{"compound": "ZnSnSe2", "space_group": "Pm", "method": "DFT-PBE", "mean electron mass [electron masses]": 0.26}
{"compound": "ZnBi2GeO6", "space_group": "R3", "method": "HSEsol", "computed band gap [eV]": 4.25}
{"compound": "Hg3SeTe2", "space_group": "P3m1", "method": "Stillinger-Weber (force field)", "volume [Å³ per atom]": 31.8}
{"compound": "HfAg5Sn2", "space_group": "Pmm2", "system": "+2% biaxial strain in the (100) plane", "method": "DFT-PBEsol", "density of states within about 0.2 eV of the Fermi level [states/eV per atom]": 0.422, "energy relative to the unstrained cell [meV/atom]": 6.694, "mean in-plane stress, positive in tension [GPa]": 2.734}
{"compound": "Pb2NiMoO6", "space_group": "Fm-3m", "method": "PBE+U", "net moment [μB per atom]": 0.20}
{"compound": "SnGe2SiO8", "space_group": "Pm", "system": "-4.5% uniaxial strain along [010]", "method": "rSCAN", "hole mass (harmonic mean over directions) [m_e]": 1.405}
{"compound": "Na4FeO3", "space_group": "Cc", "system": "+1% uniaxial strain along [001]", "method": "DFT-PBEsol", "largest spin moment on one atom [μB]": 3.020, "energy relative to the unstrained cell [meV/atom]": 0.267, "uniaxial stress, positive in tension [GPa]": 0.567}
{"compound": "PtZn2", "space_group": "Fm-3m", "method": "MACE-MPA-0 (machine-learned potential)", "longitudinal speed of sound in a polycrystal [km/s]": 3.411, "transverse speed of sound in a polycrystal [km/s]": 1.145, "elastic Debye temperature [K]": 148.9}
{"compound": "Zr2HfO6", "space_group": "P-3m1", "system": "at 2.5 GPa", "method": "DFT-PBE", "mean electron mass [electron masses]": 0.90}
{"compound": "antimony", "space_group": "Pm-3m", "method": "DFT-PBE", "Poisson's ratio (Hill average)": 0.322, "longitudinal speed of sound in a polycrystal [km/s]": 3.592, "transverse speed of sound in a polycrystal [km/s]": 1.841, "elastic Debye temperature [K]": 197.4, "experimental value": "Sb (R-3m): transverse speed of sound = 1800 m/s, or 1.8 km/s (295 K); Sb (rhombohedral, R-3m): longitudinal speed of sound = 3140 m/s (293 K), Debye temperature = 211 K (0 K); Sb (α-As type, R-3m): Poisson's ratio = 0.25"}
{"compound": "Sc3GaN4", "space_group": "Pmmm", "method": "r2SCAN0", "computed smallest direct gap [eV]": 2.584}
{"compound": "CdZnTe2", "space_group": "P3m1", "system": "+1.5% uniaxial strain along [11-20], other dimensions held", "method": "DFT-PBEsol", "mean distance to the nearest neighbour [Å]": 2.682, "shortest distance from Te to its first shell of neighbours [Å]": 2.637, "longest distance from Te to its first shell of neighbours [Å]": 2.801}
{"compound": "Fe3GaC", "space_group": "Pm-3m", "system": "spins alternating (111) planes", "method": "DFT-PBEsol", "density of states within about 0.4 eV of the Fermi level [states/eV per atom]": 1.056, "largest spin moment on one atom [μB]": 1.112, "energy relative to the ferromagnetic start [meV per Fe atom]": 32.42}
{"compound": "cesium silver bismuth bromide", "space_group": "P4/mmm", "method": "DFT-PBEsol", "volume [Å³ per atom]": 35.9}
{"compound": "Zn4ZrP2As2", "space_group": "P4/mmm", "method": "DFT-PBEsol", "lattice constant a [Å]": 3.898, "lattice constant c [Å]": 11.37, "density [g/cm³]": 5.425, "mean distance to the nearest neighbour [Å]": 2.455, "shortest distance from Zn to its first shell of neighbours [Å]": 2.348, "longest distance from Zn to its first shell of neighbours [Å]": 2.756}
{"compound": "Mg2GeSiO6", "space_group": "R3", "method": "DFT-PBE", "volume [Å³ per atom]": 9.6}
{"compound": "W2Mo2Se7Te", "space_group": "Pm", "method": "GFN1-xTB (tight binding)", "hole mass (harmonic mean over directions) [m_e]": 0.775}
{"compound": "InGaSSe", "system": "two-dimensional (2D) nanosheet, +2% uniaxial strain along a shortest lattice vector", "method": "PET-OMat-S (machine-learned potential)", "energy relative to the unstrained cell [meV/atom]": 1.916, "uniaxial stress, positive in tension [N/m]": 0.957}
{"compound": "fluorite-type CoSi2", "space_group": "Fm-3m", "system": "-1.2% uniaxial strain along [111]", "method": "GFN1-xTB (tight binding)", "volume [Å³ per atom]": 13.6, "experimental value": "unstrained CoSi2 (Fm-3m): volume = 12.87 Å³/atom (diffraction)"}
{"compound": "Ni8In3Bi", "space_group": "P-6m2", "method": "DFT-PBEsol", "density of states within about 0.4 eV of the Fermi level [states/eV per atom]": 0.759}
{"compound": "wurtzite zinc telluride", "space_group": "P63mc", "system": "+1.6% biaxial strain in the (0001) plane", "method": "bond-order (force field)", "volume [Å³ per atom]": 27.9, "experimental value": "unstrained ZnTe (P63mc): volume = 27.59 Å³/atom (diffraction)"}
{"compound": "scheelite SrWO4", "space_group": "I41/a", "system": "at 2.5 GPa", "method": "DFT-PBEsol", "volume [Å³ per atom]": 14.0}
{"compound": "dizirconium carbide", "space_group": "R-3m", "method": "DFT-r2SCAN", "density of states within about 0.2 eV of the Fermi level [states/eV per atom]": 0.523, "mean Fermi velocity [10⁵ m/s]": 3.995}
{"compound": "AlBN2", "space_group": "C2/m", "method": "MACE-MPA-0 (machine-learned potential)", "remark": "doubtful: it includes the strain energy of another functional's geometry", "energy of formation [eV per atom]": -0.86}
{"compound": "PbSnPF", "space_group": "Amm2", "method": "rev-vdW-DF2", "computed band gap [eV]": 0.00}
{"compound": "rock-salt zinc oxide", "system": "+1% uniaxial strain along [110]", "method": "SevenNet-l3i5+D3(BJ) (machine-learned potential)", "remark": "without LO-TO splitting", "top optical phonon [cm⁻¹]": 236, "experimental value": "unstrained ZnO (P63mc): highest zone-centre phonon = 551.7 cm⁻¹ (single crystal, 10 K, inelastic neutron scattering)"}
{"compound": "CuPbO2", "space_group": "P4mm", "method": "vdW-DF-cx", "remark": "doubtful: it relaxed to a cell whose proportions differ from the given one's by over 8%", "volume [Å³ per atom]": 13.6}
{"compound": "Sr2Sn2Se3Te3", "space_group": "Cm", "method": "DFT-PBE", "density of states within about 0.2 eV of the Fermi level [states/eV per atom]": 0.123}
{"compound": "Ca3BPO3", "space_group": "P63/mmc", "method": "DFT-PBEsol", "density [g/cm³]": 2.710, "mean distance to the nearest neighbour [Å]": 1.946, "lattice constant a [Å]": 5.033, "lattice constant c [Å]": 11.73, "mean distance from the Ca site to its first shell of neighbours [Å]": 2.417}
{"compound": "palladium diphosphide", "space_group": "C2/c", "system": "+1.5% biaxial strain in the (001) plane", "method": "DFT-r2SCAN", "lowest optical phonon at the zone centre (negative if imaginary) [cm⁻¹]": 125.8}
{"compound": "wurtzite magnesium sulfide", "space_group": "P63mc", "method": "DFT-PBE", "elastic constant C33 [GPa]": 80.56, "elastic constant C44 [GPa]": 18.72, "Poisson's ratio (Hill average)": 0.344, "longitudinal speed of sound in a polycrystal [km/s]": 6.344, "transverse speed of sound in a polycrystal [km/s]": 3.096, "elastic Debye temperature [K]": 363.9}
{"compound": "HfSnO4", "space_group": "Cmmm", "system": "-1.2% uniaxial strain along [100]", "method": "DFT-PBEsol", "remark": "without LO-TO splitting", "top optical phonon [cm⁻¹]": 773}